At the r2SCAN meta-GGA level, tetragonal vanadium digermanide in I4/mmm shows an electronic density of states near the Fermi level (within about 0.2 eV) of 0.410 states/eV per atom, an average Fermi velocity of 5.156 10⁵ m/s, a polycrystalline shear modulus in the Voigt-Reuss-Hill approximation of 114.5 GPa, a VRH Young's modulus of 271.8 GPa, an elastic tensor component C11 of 231.2 GPa and an elastic tensor component C12 of 121.8 GPa.
At the r2SCAN meta-GGA level, TiMoFe2As4 in Pm shows a V/N of 15.9 Å³/atom.
According to r2SCAN meta-GGA, orthorhombic Na2CuSbS4 in Amm2 has a V/N of 25.1 Å³/atom.
Experiment gives HgO (Pnma) a bulk modulus of 44 GPa. At the rev-vdW-DF2 level, montroydite (HgO) in Pnma shows a bulk elastic modulus of 42 GPa.
In experiments on Cl (Cmce) at ambient pressure, the highest zone-centre phonon is 540 cm⁻¹ (15 K, Raman spectroscopy). At the DFT-LDA level, Cl in Cmce (at 1.5 GPa) (remark: doubtful: it relaxed to a cell whose proportions differ from the given one's by over 8%; without LO-TO splitting) shows a highest Γ-point phonon frequency of 449 cm-1.
According to MACE-MPA-0 (machine-learned potential), FeRh2Al3 in P4/mmm (remark: without LO-TO splitting) has a highest Γ-point phonon frequency of 351 cm-1.
At the PET-OMat-S (machine-learned potential) level, tetragonal trilithium vanadate in I-42m shows a polycrystalline shear modulus in the Voigt-Reuss-Hill approximation of 38.71 GPa, a VRH Young's modulus of 96.83 GPa, an elastic tensor component C11 of 99.81 GPa, an elastic tensor component C12 of 43.73 GPa, an elastic tensor component C13 of 48.89 GPa and an elastic tensor component C33 of 99.92 GPa.
At the r2SCAN meta-GGA level, NiAlSn in F-43m shows a V/N of 17.1 Å³/atom.